Simulation summary

Q: What does PBEsol+D3 give for monoclinic ordered Sb₂Se₀.₅Te₂.₅ [Cm] (at 1 GPa)?
A: The mean atomic volume is 30 A^3/atom.

Task: estimate the DFT-PBE result for BaTiO3 [Amm2].
Answer: mean atomic volume 13 A^3/atom
Measurements on it find a volume of 12.87 Å³/atom (diffraction).

Task: estimate the DFT (LDA) result for tetragonal Ti₂CO₂ [I4̄m2] (at 4 GPa).
Answer: mean atomic volume 11 A^3/atom

Task: estimate the DFT-PBE result for orthorhombic ordered In₀.₅Al₀.₅P₀.₅As₀.₅ [Pmm2] (at 2 GPa).
Answer: mean atomic volume 24 A^3/atom

Q: What does SevenNet-l3i5 (machine-learned potential) give for orthorhombic Ba₂SrTi₃O₉ [Cmmm]?
A: The mean atomic volume is 13 A^3/atom.

Q: What does DFT-r2SCAN give for trigonal YScGaN₃ [P3m1]?
A: The mean atomic volume is 12 A^3/atom.

Q: What does PBE+D3(BJ) give for rhombohedral ordered Mg₀.₅Zn₀.₅O [R3̄m] (-1.5% biaxial strain in the (0001) plane)?
A: The mean atomic volume is 9 A^3/atom.

Task: estimate the PET-OMAD-S (machine-learned potential) result for Lu4IrAuAg2 [R-3m].
Answer: mean atomic volume 21 A^3/atom

Task: estimate the PET-OMat-S (machine-learned potential) result for orthorhombic ordered Ge₀.₈Si₀.₂ [Imma] (+1.5% biaxial strain in the (001) plane).
Answer: mean atomic volume 24 A^3/atom

Q: What does DFT-r2SCAN give for trigonal CSi₃ [P3m1]?
A: The mean atomic volume is 15 A^3/atom.

Q: What does DFT-PBEsol give for trigonal NbTi₂W₃N₆ [P3m1] (at 5 GPa)?
A: The mean atomic volume is 10 A^3/atom.

Task: estimate the DFT-PBEsol result for rhombohedral Zn₃InAlO₆ [R3m] (-1.2% uniaxial strain along [1-100]).
Answer: mean atomic volume 11 A^3/atom

Task: estimate the DFT-PBEsol result for TaVO5 [P21/m] (at 1.5 GPa).
Answer: mean atomic volume 13 A^3/atom
Experiment gives TaVO5 (Pnma) at ambient pressure a volume of 16.19 Å³/atom (diffraction).

Task: estimate the DFT-PBE result for NaYBi [I4/mmm] (-3% biaxial strain in the (001) plane).
Answer: mean atomic volume 28 A^3/atom

Q: What does MACE-MPA-0 (machine-learned potential) give for tetragonal LaGeSi [I4̄m2]?
A: The mean atomic volume is 23 A^3/atom.

Task: estimate the PET-OMat-S (machine-learned potential) result for tetragonal Sc₂AsPO₈ [I4̄m2].
Answer: mean atomic volume 11 A^3/atom

Task: estimate the CHGNet 0.3.0+D3(BJ) (machine-learned potential) result for monoclinic ZrMoO₅ [Pm] (+0.5% biaxial strain in the (010) plane).
Answer: mean atomic volume 14 A^3/atom

Q: What does DFT-PBEsol give for orthorhombic Y₂Re₄GaGeC₂ [Amm2]?
A: The mean atomic volume is 16 A^3/atom.

Q: What does DFT-PBE give for Hf3N2O3 [Cmcm] (+1.5% uniaxial strain along [001])?
A: The mean atomic volume is 14 A^3/atom.

Q: What does PET-OMat-S (machine-learned potential) give for orthorhombic ZrFe₆Si₆ [Cmmm] (+0.75% uniaxial strain along [1-100])?
A: The mean atomic volume is 12 A^3/atom.

Task: estimate the DFT-PBEsol result for rock-salt SrO [Fm-3m] (-2% uniaxial strain along [001]).
Answer: mean atomic volume 17 A^3/atom
When unstrained SrO (Fm-3m) is measured, the volume is 14.99 Å³/atom (diffraction).

Q: What does MACE-MPA-0 (machine-learned potential) give for rhombohedral ordered In₁.₅Ga₀.₅S₃ [R3] (-1.5% biaxial strain in the (0001) plane)?
A: The mean atomic volume is 21 A^3/atom.

Task: estimate the DFT-PBEsol result for VFeSb [F-43m].
Answer: mean atomic volume 16 A^3/atom

Q: What does PET-MAD-S 1.6 (machine-learned potential) give for WP2 [Cmc21] (-1% uniaxial strain along [010])?
A: The mean atomic volume is 15 A^3/atom.
Experiment gives unstrained WP2 (Cmc21) a volume of 14.64 Å³/atom (diffraction).